Relaxed structures from a DFT study of Ba on Mg's site in MgF2 (P42/mnm)

They can include metastable forms and reference structures, such as a clean host or a free molecule. Learned potentials proposed many of the starting structures, and made any amorphous part.

A periodic cell (BaF52Mg25), relaxed in DD-RSH-CAM:
78
Lattice="9.2388 0 -3.0447 0 4.6194 -9.1341 4.6194 9.2388 0" pbc="T T T"
Mg 6.888 6.945 -10.602
F 10.151 8.323 -10.615
F 8.33 10.081 -10.628
Mg 11.407 11.442 -10.616
F 10.063 12.911 -10.6
F 8.243 5.617 -10.271
Mg 4.667 9.33 -9.153
Mg 4.59 4.66 -9.124
F 5.945 6.082 -9.094
F 10.685 6.061 -9.119
F 1.665 6.304 -9.132
F 7.785 7.881 -9.094
F 3.339 7.964 -9.137
Mg 9.238 9.178 -9.108
F 10.595 10.6 -9.094
F 5.987 10.8 -9.14
F 12.394 12.441 -9.141
F 7.729 12.533 -9.128
Ba 4.73 13.719 -9.138
Mg 9.233 4.633 -8.941
F 12.967 10.179 -7.721
F 5.488 3.722 -7.64
F 3.726 5.549 -7.577
Mg 6.915 6.944 -7.602
Mg 2.429 7.05 -7.572
F 10.14 8.314 -7.595
F 5.558 8.401 -7.644
F 8.344 10.121 -7.624
F 3.724 10.188 -7.62
Mg 11.525 11.558 -7.623
F 8.316 5.54 -7.512
Mg 7.024 11.515 -7.528
F 1.067 3.584 -7.097
F 7.761 3.264 -6.125
Mg 4.648 4.622 -6.087
F 6.029 6.029 -6.098
F 10.62 5.98 -6.125
F 7.836 7.834 -6.097
F 3.255 7.888 -6.061
Mg 9.235 9.231 -6.085
Mg 4.662 9.278 -6.148
F 10.573 10.676 -6.135
F 3.34 3.157 -6.029
Mg 9.208 4.588 -6.04
F 6.136 10.565 -6.043
F 12.87 10.234 -4.959
F 5.543 8.322 -4.682
Mg 6.888 2.311 -4.622
F 5.547 3.723 -4.56
F 10.156 3.703 -4.576
F 3.747 5.54 -4.577
F 8.32 5.469 -4.551
Mg 11.422 6.817 -4.605
Mg 2.326 6.93 -4.564
Mg 6.954 6.92 -4.59
F 10.122 8.303 -4.612
Mg 2.35 2.309 -4.549
F 0.908 3.694 -4.454
F 8.379 10.134 -4.535
Mg 4.631 9.254 -3.241
F 3.282 3.261 -3.072
Mg 4.658 4.661 -3.066
F 6.12 5.942 -3.098
F 3.191 7.81 -3.052
F 7.96 7.751 -3.104
F 6.101 1.342 -3.039
F 1.47 1.432 -3.04
F 7.864 3.102 -3.04
Mg 9.209 4.522 -3.035
F 10.54 5.884 -3.038
F 12.09 7.644 -3.04
Mg 9.278 9.206 -3.048
F 5.7 8.2 -2.036
F 3.76 0.938 -1.554
Mg 2.439 2.43 -1.555
F 3.733 5.56 -1.553
Mg 7.029 6.881 -1.606
F 5.562 3.774 -1.535

A periodic cell (BaF52Mg25, charge +1, net moment 1 μB), relaxed in DD-RSH-CAM with forces of up to 0.22 eV/Å left:
78
Lattice="9.2388 0 -3.0447 0 4.6194 -9.1341 4.6194 9.2388 0" pbc="T T T"
Mg 6.596 6.958 -10.731
Mg 11.478 11.461 -10.663
F 10.141 12.933 -10.652
F 10.163 8.301 -10.628
F 8.297 10.046 -10.597
F 8.255 6.144 -10.005
F 12.452 12.561 -9.203
Mg 4.582 4.615 -9.142
F 10.702 6.034 -9.132
F 5.928 6.085 -9.126
F 1.794 6.165 -9.136
F 7.856 7.736 -9.141
F 3.326 7.954 -9.14
Mg 9.384 9.303 -9.14
Mg 4.614 9.359 -9.141
F 5.99 10.734 -9.124
F 10.677 10.674 -9.123
F 7.798 12.475 -9.137
Mg 9.357 4.595 -8.881
F 5.528 3.738 -7.654
F 5.59 8.348 -7.664
F 8.306 10.055 -7.697
F 13.002 10.194 -7.728
Mg 11.586 11.598 -7.652
F 3.783 5.544 -7.576
Mg 2.484 7.022 -7.588
F 10.139 8.317 -7.647
F 3.728 10.156 -7.59
Mg 6.974 11.526 -7.574
F 8.325 5.501 -7.506
Mg 6.828 6.801 -7.512
F 1.013 3.662 -7.245
F 10.528 10.695 -6.208
F 3.299 3.141 -6.063
F 7.745 3.304 -6.137
Mg 4.613 4.579 -6.088
F 10.61 5.971 -6.138
F 7.816 7.776 -6.109
F 3.267 7.879 -6.065
Mg 9.211 9.205 -6.123
Mg 4.69 9.255 -6.136
F 6.119 10.582 -6.072
Mg 9.224 4.577 -6.002
F 6.005 5.968 -6.02
F 12.799 10.277 -5.066
Mg 6.822 2.337 -4.713
Mg 2.362 2.262 -4.552
F 3.705 5.526 -4.602
Mg 11.438 6.816 -4.626
Mg 2.33 6.935 -4.576
F 5.558 8.311 -4.646
F 10.119 8.28 -4.624
F 8.379 10.1 -4.566
F 5.501 3.709 -4.534
F 10.129 3.651 -4.525
F 8.309 5.454 -4.518
Mg 6.944 6.901 -4.546
F 0.931 3.651 -4.418
Mg 4.646 9.222 -3.203
F 6.131 1.257 -3.103
F 3.28 3.236 -3.08
Mg 4.586 4.705 -3.082
F 6.05 5.989 -3.057
F 12.243 7.564 -3.085
F 3.189 7.801 -3.071
Mg 9.238 9.146 -3.08
F 1.489 1.393 -3.029
F 7.811 3.052 -3.042
Mg 9.188 4.533 -3.013
F 10.531 5.911 -3.027
F 7.889 7.757 -3.049
Ba 9.031 0.247 -2.946
F 5.574 8.287 -1.783
F 3.848 0.955 -1.591
Mg 2.452 2.392 -1.565
F 3.675 5.526 -1.566
F 5.501 3.822 -1.542
Mg 6.929 6.917 -1.544

A periodic cell (BaF52Mg25), relaxed in HSE06 with forces of up to 0.13 eV/Å left:
78
Lattice="9.2388 0 -3.0447 0 4.6194 -9.1341 4.6194 9.2388 0" pbc="T T T"
Mg 6.813 6.979 -10.58
F 10.129 8.277 -10.633
F 8.293 10.087 -10.643
Mg 11.435 11.44 -10.62
F 10.113 12.919 -10.619
F 8.127 5.651 -10.133
Mg 4.574 4.656 -9.131
F 10.649 6.039 -9.14
F 1.802 6.15 -9.142
F 5.869 6.122 -9.073
F 7.737 7.924 -9.091
F 3.305 7.974 -9.139
Mg 9.207 9.191 -9.116
Mg 4.651 9.339 -9.145
F 10.581 10.586 -9.106
F 5.987 10.755 -9.137
F 12.409 12.431 -9.14
F 7.769 12.525 -9.143
Mg 9.229 4.598 -8.95
F 5.495 3.72 -7.652
F 12.953 10.176 -7.719
F 3.736 5.554 -7.553
Mg 6.906 6.934 -7.592
Mg 11.527 6.924 -7.616
Mg 2.439 7.03 -7.573
F 10.119 8.309 -7.598
F 5.543 8.383 -7.631
F 8.302 10.138 -7.631
F 3.696 10.155 -7.602
Mg 11.513 11.547 -7.629
Mg 6.969 11.556 -7.573
F 8.317 5.546 -7.499
F 0.98 3.631 -7.258
F 7.72 3.306 -6.13
Mg 4.634 4.617 -6.092
F 6.021 6.015 -6.08
F 10.605 5.959 -6.12
F 7.838 7.834 -6.081
Mg 9.204 9.243 -6.097
Mg 4.652 9.268 -6.137
F 6.096 10.587 -6.061
F 10.491 10.717 -6.15
F 3.293 3.18 -6.048
Mg 9.201 4.576 -6.03
F 3.237 7.887 -6.043
F 12.763 10.268 -5.091
F 5.555 8.311 -4.662
Mg 2.331 2.294 -4.558
Mg 6.823 2.344 -4.642
F 3.706 5.552 -4.594
Mg 11.44 6.823 -4.606
Mg 6.949 6.913 -4.576
F 10.149 8.314 -4.611
F 10.134 3.649 -4.549
F 0.895 3.661 -4.462
F 5.52 3.743 -4.537
F 8.298 5.459 -4.529
F 8.361 10.139 -4.533
Mg 4.629 9.217 -3.223
F 3.258 3.269 -3.093
Mg 4.607 4.696 -3.071
F 6.067 5.983 -3.077
F 3.192 7.797 -3.058
F 7.926 7.775 -3.079
Mg 9.278 9.193 -3.056
Ba 9.086 0.191 -3.041
F 6.131 1.312 -3.05
F 1.449 1.403 -3.027
F 7.885 3.045 -3.039
Mg 9.191 4.53 -3.021
F 10.527 5.908 -3.043
F 12.232 7.577 -3.045
F 5.609 8.25 -1.864
F 3.806 0.961 -1.594
Mg 2.453 2.408 -1.566
F 5.525 3.783 -1.561
F 3.692 5.54 -1.558
Mg 6.97 6.92 -1.562

A periodic cell (BaF52Mg25), relaxed in DD-RSH-CAM with forces of up to 0.16 eV/Å left:
78
Lattice="9.2388 0 -3.0447 0 4.6194 -9.1341 4.6194 9.2388 0" pbc="T T T"
Mg 6.832 6.976 -10.577
F 10.127 8.301 -10.622
F 8.299 10.085 -10.639
Mg 11.421 11.43 -10.619
F 10.094 12.919 -10.623
F 8.165 5.658 -10.16
Mg 4.58 4.654 -9.128
F 5.897 6.108 -9.079
F 10.666 6.051 -9.127
F 1.754 6.219 -9.139
F 7.739 7.916 -9.085
F 3.315 7.973 -9.141
Mg 9.202 9.196 -9.109
Mg 4.651 9.335 -9.149
F 10.578 10.595 -9.104
F 5.99 10.758 -9.137
F 12.392 12.427 -9.137
F 7.759 12.517 -9.141
Mg 9.226 4.609 -8.949
F 12.956 10.166 -7.722
F 5.481 3.722 -7.643
F 3.734 5.553 -7.565
Mg 6.904 6.938 -7.592
Mg 11.534 6.929 -7.614
Mg 2.433 7.037 -7.576
F 10.114 8.316 -7.6
F 5.536 8.391 -7.631
F 8.311 10.135 -7.621
F 3.701 10.15 -7.604
Mg 6.974 11.547 -7.56
Mg 11.508 11.548 -7.628
F 8.316 5.538 -7.504
F 0.992 3.621 -7.216
F 7.722 3.293 -6.133
Mg 4.626 4.625 -6.092
F 6.02 6.024 -6.085
F 10.605 5.971 -6.12
F 7.829 7.83 -6.083
F 3.236 7.88 -6.053
Mg 9.21 9.237 -6.094
Mg 4.651 9.269 -6.139
F 6.101 10.591 -6.054
F 10.519 10.701 -6.146
F 3.289 3.179 -6.044
Mg 9.194 4.583 -6.036
F 12.796 10.274 -5.066
F 5.541 8.321 -4.662
Mg 2.335 2.303 -4.557
Mg 6.834 2.34 -4.645
F 5.517 3.738 -4.551
F 10.132 3.677 -4.561
F 3.718 5.546 -4.584
Mg 11.428 6.812 -4.606
Mg 6.942 6.914 -4.58
F 10.13 8.31 -4.603
F 0.888 3.68 -4.462
F 8.302 5.457 -4.535
F 8.37 10.137 -4.539
Mg 4.624 9.229 -3.227
F 3.259 3.26 -3.083
Mg 4.62 4.681 -3.072
F 6.076 5.976 -3.085
F 3.175 7.797 -3.058
F 7.915 7.771 -3.086
Mg 9.264 9.198 -3.054
Ba 9.139 0.125 -3.041
F 6.126 1.322 -3.048
F 1.461 1.421 -3.039
F 7.871 3.062 -3.04
Mg 9.19 4.53 -3.023
F 10.521 5.897 -3.04
F 12.185 7.558 -3.045
F 5.62 8.239 -1.911
F 3.793 0.948 -1.577
Mg 2.446 2.415 -1.561
F 5.529 3.778 -1.555
F 3.701 5.534 -1.565
Mg 6.972 6.911 -1.574
